Computed values

Ga2SnI4 in C2/m by r²SCAN+rVV10 -> atomic volume 35.8 Å³ per atom
Cs2PdI2Br4 in I4/mmm by r²SCAN+rVV10 -> heat of formation -1.12 eV atom⁻¹
Sr3OI3Cl in P-1 by r²SCAN -> theoretical density 4.26 g/cm3, energy relative to competing phases 30 meV per atom, cohesive energy (E_coh) 4.05 eV atom⁻¹
TlPb2Ta3O10 in P4/mmm by r²SCAN -> me* 0.46 mₑ
tetragonal Y5Pt4 in P41212, No. 92 by r²SCAN -> theoretical density 9.80 g/cm3, energy relative to competing phases 10 meV per atom, cohesive energy (E_coh) 6.04 eV atom⁻¹, density of states at the Fermi energy 0.70 per eV per atom
rhombohedral barium metaniobate in R3m, No. 160 by DD-r²SCANH with spin-orbit coupling -> theoretical Eg 5.32 eV [expt.: BaNb2O6 (C2221): band gap = 3.77 eV (powder, diffuse reflectance)]
cubic Li2CaHg in Fm-3m, No. 225 by r²SCAN+rVV10 -> theoretical density 5.06 g/cm3, energy relative to competing phases 73 meV per atom, cohesive energy (E_coh) 1.80 eV atom⁻¹, density of states at the Fermi energy 0.77 per eV per atom
SrGeH in Cmcm by PBEsol -> atomic volume 19.5 Å³ per atom